| Crystal | Space group | System | Method | Mean atomic volume [Å³ per atom] | experiment |
|---|---|---|---|---|---|
| CoNi4Cu3 | Cmmm | - | r2SCAN meta-GGA | 11 | - |
| Ru2NiPtSi2 | P4/mmm | - | DFT (PBEsol) | 13 | - |
| perovskite rubidium calcium hydride | - | (001) plane strained biaxially by +2.4% | DFT (PBEsol) | 19 | unstrained RbCaH3 (Pm-3m): volume = 18.80 Å³/atom (diffraction) |
| BaWN3 | C2/m | - | r2SCAN meta-GGA | 17 | - |